First-principles data

With HISS, we obtain for ordered GeS0.25Se0.5Te0.25 [C2/m, No. 12] a volume of 22.6 Å3/atom.
With r2SCAN, we obtain for CaMgAg2Zn [F222] a volume of 21.5 Å3/atom.
Experiment gives WS2 (R3m) a volume of 17.74 Å³/atom (diffraction). Calculations on 3R-WS2 with MACE-MPA-0+D3(BJ) (machine-learned potential) yield a volume of 17.7 Å3/atom.
With HSE06, we obtain for Nb2VMo [C2, No. 5] a volume of 16.1 Å3/atom.
Calculations on MgCd2S2Se [Imm2, No. 44] with PBEsol+D3(BJ) yield a volume of 24.4 Å3/atom.
With rSCAN, we obtain for NbSiC [P4/nmm, No. 129] a volume of 12.0 Å3/atom.
Calculations on PbAl2S4 [I422, No. 97] with HISS yield a volume of 23.0 Å3/atom.
With MACE-MPA-0 (machine-learned potential), we obtain for LaRu [P6_3/mmc, No. 194] a volume of 25.7 Å3/atom.